According to LDA, hexagonal Ni$_3$Co$_3$Al$_2$ in P$\bar{6}$m2 has a mean atomic volume of 10.6 Å³/atom. At the rigid-ion Morse (force field) level, monoclinic zirconium(IV) oxide in P2$_1$/c shows a mean atomic volume of 11.8 Å³/atom. In the lab, it shows a volume of 11.72 Å³/atom (diffraction). According to SevenNet-l3i5 (machine-learned potential), hexagonal TiAg in P$\bar{6}$m2 has a mean atomic volume of 17.9 Å³/atom. Measurements on TiAg (P4/mmm) find a volume of 17.17 Å³/atom (diffraction). At the PET-OMat-S (machine-learned potential) level, orthorhombic CaZrO$_3$ (calcium zirconium trioxide) in Pnma shows a mean atomic volume of 14.2 Å³/atom. As measured, it has a volume of 12.87 Å³/atom (diffraction).